Al$_3$PAs$_2$ [I-4m2], +3.6% uniaxial strain along [001], other dimensions held by PBE -> mean nearest-neighbour distance 2.468 angstrom, minimum first-shell distance around P 2.438 angstrom, longest center-to-vertex distance in the P coordination polyhedron 2.438 angstrom
monoclinic BaBiO3 [C2/m], +1% biaxial strain in the (100) plane by PBE+D3(BJ) -> average volume per atom 17 Å³/atom; vs experiment: unstrained BaBiO3 (C2/m): volume = 16.35 Å³/atom (diffraction)
CoNi$_3$Si$_4$ [R3], +3% biaxial strain in the (0001) plane by PBE -> ε$_⊥$ (normal to the (0001) plane) -2.744 %
In$_2$VPO$_8$ [Amm2], +1.2% biaxial strain in the (001) plane by HSEsol -> calculated E$_g$ (direct) 4.596 eV